Computed values

Formula; Symmetry; Theory; Formation energy per atom [eV/atom]; expt.
orthorhombic germanium(II) selenide; -; MACE-MPA-0 (a learned potential that was trained on PBE), at its own relaxed structure and not DFT's; -0.24; formation enthalpy -50.3 kJ/mol (298.15 K)
Cs3Bi2Br9; P-3m1; PBE0; -1.37; -
antifluorite dipotassium selenide; -; optB86b-vdW; -1.15; formation enthalpy -375 kJ/mol (cubic)
La5Si3; I4/mcm, No. 140; MACE-MPA-0 (a learned potential that was trained on PBE), at its own relaxed structure and not DFT's; -0.62; -
cubic Y2O3; Ia-3; BEEF-vdW; -3.63; formation enthalpy -1906.7 kJ/mol, or -3.9523 eV/atom
Cs3Nb2AsSe11; Cc; HSEsol; -0.87; -
Au2K2S4Sn; P-1, No. 2; rVV10; -0.72; -
pyrite-type ruthenium(IV) sulfide; -; optB88-vdW; -0.64; formation enthalpy -47 kcal/mol (298 K)
CeN; Fm-3m; HSEsol; -1.61; formation enthalpy -340.2 kJ/mol
cubic silicon diarsenide; -; rev-vdW-DF2; 0.04; SiAs2 (Pbam): formation enthalpy -11.1 kJ/mol, or -0.03835 eV/atom (298 K, direct synthesis drop calorimetry)
AuLa; Pnma, No. 62; PBE+D3; -0.78; -
half-Heusler HfCoSb; F-43m; BLYP; -0.60; -